Calculations on Ti2Cu (P2_1/m) with PET-MAD-S 1.6 (machine-learned potential) (remark: doubtful; without LO-TO splitting) yield a maximum zone-center phonon frequency (no LO-TO splitting) of 262 cm^-1.
Calculations on Bi3FeO (Pm-3m) with DFT (LDA) (remark: not the ground state) yield a frequency of the lowest Γ-point optical mode (negative values denote imaginary frequencies) of -110.7 cm^-1.
Calculations on Hg3Cd2Se5 (R3m) with DFT-PBEsol (remark: without LO-TO splitting) yield a maximum zone-center phonon frequency (no LO-TO splitting) of 186 cm^-1.
Calculations on PbHgBr2I2 (C2/m) with r²SCAN+D3(BJ) (remark: doubtful) yield a reciprocal of the direction-averaged inverse hole effective mass of 0.565 m₀.
With PET-OMAD-S (machine-learned potential), we obtain for Tl2CuSbS4 (I-42m) (remark: without LO-TO splitting) a maximum zone-center phonon frequency (no LO-TO splitting) of 323 cm^-1.
With PET-OMat-S+D3(BJ) (machine-learned potential), we obtain for BaSe3 (P-42_1m) a lattice thermal conductivity (κ_xx + κ_yy + κ_zz)/3 at room temperature of 0.975 W/(m K), a κ_L perpendicular to c at room temperature of 0.952 W/(m K), a c-axis component of the lattice thermal conductivity tensor at room temperature of 1.020 W/(m K) and a mean κ_lat of the monoisotopic crystal at room temperature of 0.980 W/(m K). In experiments on BaSe3 (P-421m), the thermal conductivity is 1.07 W/(m K) (polycrystal, 295 K, total thermal conductivity of a semiconductor).
With DFT-r2SCAN, we obtain for Mg2HgN2 (C2/m) (remark: doubtful) a reciprocal of the direction-averaged inverse hole effective mass of 1.142 m₀.
With MS-B86bl, we obtain for beta-Sn (I4_1/amd) a DOS near E_F (about ±0.2 eV) of 0.465 states/eV per atom and a ⟨v_F⟩ of 12.98 10⁵ m/s.
Calculations on InGaV2O8 (C2/m) with WC yield a reciprocal of the direction-averaged inverse hole effective mass of 1.886 m₀.
Calculations on La2Al2Se (R-3m) with DFT-HSE06 yield a K_0 of 66 GPa.
With MACE-MPA-0 (machine-learned potential), we obtain for Ti4RuCu3 (P4mm) a second-order elastic constant C44 of 77.94 GPa, a Poisson's ratio (Voigt–Reuss–Hill average) of 0.341, a longitudinal sound velocity v_l (polycrystalline) of 5.545 km/s, a transverse elastic wave velocity in the polycrystal of 2.724 km/s and a Debye temperature from elastic constants of 373.0 K.
Calculations on RbPN2 (Fd-3m) with vdW-DF-cx (remark: doubtful) yield a reciprocal of the direction-averaged inverse hole effective mass of 0.680 m₀.
Calculations on IrB4 (R-3m) with DFT-HSE06 yield an average volume per atom of 8.3 Å³ per atom.
With r²SCAN+SOC, we obtain for GaB3N4 (Pm) (remark: doubtful: it includes the strain energy of another functional's geometry) a formation enthalpy of -0.82 eV per atom.
Calculations on SiTe (Cmc2_1) (under biaxial strain of -1% in the (010) plane) with r²SCAN+D3(BJ) yield a lattice parameter a of 3.794 angstrom, a cell length b of 14.86 angstrom, a c lattice constant of 4.018 angstrom, a crystallographic density D_x of 4.564 g/cm3, a mean nearest-neighbour (NN) spacing of 2.440 angstrom and a shortest Si–neighbor distance in the first coordination shell of 2.355 angstrom.
With DFT (LDA), we obtain for Mn2AlGe (I4mm) (remark: doubtful: the average over energy may be far from the value at the Fermi level itself, and can even change the other way) a DOS near E_F (about ±0.2 eV) of 0.618 states/eV per atom.